PET-MAD-S 1.6 (machine-learned potential) run on TiPtIr2Si4 (space group Pm, No. 6), -1.5% [001] uniaxial strain finished: atomic volume = 15 Å³ per atom
DFT (PBEsol) run on GaF3 (space group R-3c) finished: atomic volume = 12 Å³ per atom [observed: volume = 11.77 Å³/atom (293 K, diffraction)]
MACE-MPA-0+D3(BJ) (machine-learned potential) run on CdHgTe2 (space group P3m1), at 4 GPa finished: atomic volume = 32 Å³ per atom
PBEsol+U run on HgV2P4O14 (space group P-1) (remark: doubtful) finished: atomic volume = 12 Å³ per atom [observed: volume = 12.29 Å³/atom (diffraction)]
r2SCAN meta-GGA run on GeSiO4 (space group P2, No. 3), -1.5% [001] uniaxial strain finished: atomic volume = 13 Å³ per atom
DFT (PBE) run on Ag3Au3Sn2 (space group R-3m) finished: atomic volume = 20 Å³ per atom
PBE+D3(BJ) run on rock-salt zinc monosulfide finished: atomic volume = 16 Å³ per atom [observed: ZnS (10-layer polytype, P63mc): volume = 19.76 Å³/atom (diffraction)]
DFT (PBEsol) run on zirconium orthogermanate (space group R-3m, No. 166) finished: atomic volume = 26 Å³ per atom [observed: ZrGeO4 (I41/a): volume = 10.41 Å³/atom (diffraction)]
DFT (PBEsol) run on PbCdSSe (space group R3m, No. 160), P = 1 GPa finished: atomic volume = 24 Å³ per atom
MACE-MPA-0 (machine-learned potential) run on PbMg3S4 (space group R3m) finished: atomic volume = 26 Å³ per atom
SevenNet-l3i5 (machine-learned potential) run on TeO2 (space group P43212) finished: atomic volume = 16 Å³ per atom [observed: volume = 14.66 Å³/atom (diffraction)]
DFT (PBE) run on SnSi2 (space group Imm2, No. 44) finished: atomic volume = 25 Å³ per atom
MACE-MPA-0 (machine-learned potential) run on InAuO (space group Cmme, No. 67) finished: atomic volume = 22 Å³ per atom
DFT-LDA run on Hf3ZrCN3 (space group R3m, No. 160) finished: atomic volume = 12 Å³ per atom
DFT-LDA run on Co5Ni2Cu (space group P3m1, No. 156) finished: atomic volume = 10 Å³ per atom
DFT (PBEsol) run on HfTiCu2Ge2 (space group Cmcm) finished: atomic volume = 15 Å³ per atom
rev-vdW-DF2 run on Cd2Ga2O5 (space group P-3m1, No. 164), P = 6 GPa finished: atomic volume = 11 Å³ per atom
DFT (PBEsol) run on ZrPtSi (space group P4_222, No. 93), -0.5% [100] uniaxial strain finished: atomic volume = 19 Å³ per atom [observed: unstrained ZrPtSi (Pnma): volume = 16.17 Å³/atom (295 K, diffraction)]
CHGNet 0.3.0 (machine-learned potential) run on MgGeSi2N4 (space group I-4), at 8 GPa finished: atomic volume = 11 Å³ per atom
DFT (PBE) run on rock-salt germanium(II) telluride finished: atomic volume = 27 Å³ per atom [observed: volume = 27.16 Å³/atom (diffraction)]
DFT (PBEsol) run on La2TiNiO6 (space group P4/mmm) finished: atomic volume = 12 Å³ per atom
PET-OMat-S (machine-learned potential) run on Co4Pd (space group Immm, No. 71) finished: atomic volume = 12 Å³ per atom
DFT-LDA run on Ge2ZrTiO6 (space group Pmm2, No. 25) finished: atomic volume = 13 Å³ per atom
DFT-LDA run on α-Sn2P2O7 (space group P21/c), -1.5% biaxial strain in the (001) plane finished: atomic volume = 14 Å³ per atom [observed: unstrained Sn2P2O7 (P-1): volume = 15.19 Å³/atom (293 K, diffraction)]
r2SCAN meta-GGA run on Ba2SnTiO6 (space group P4/mmm, No. 123), -0.8% (001) biaxial strain finished: atomic volume = 13 Å³ per atom
PBE+D3(BJ) run on Ga2TeSe (space group R3m) finished: atomic volume = 27 Å³ per atom
MACE-MPA-0 (machine-learned potential) run on BaSrHf2O6 (space group Fm-3m, No. 225), -0.8% (110) biaxial strain finished: atomic volume = 14 Å³ per atom
PET-OMat-S (machine-learned potential) run on chalcopyrite CdSiAs2 (space group I-42d) finished: atomic volume = 25 Å³ per atom
SevenNet-l3i5+D3(BJ) (machine-learned potential) run on SnZnO2 (space group P2_1/m, No. 11) finished: atomic volume = 15 Å³ per atom
DFT (PBEsol) run on Ag2BiGaO4 (space group P-3m1) finished: atomic volume = 15 Å³ per atom
rVV10 run on NbSSe (space group R3m, No. 160) finished: atomic volume = 21 Å³ per atom
PET-MAD-S 1.6+D3(BJ) (machine-learned potential) run on RbH8InN4 (space group P4/n, No. 85), +0.75% (001) biaxial strain finished: atomic volume = 12 Å³ per atom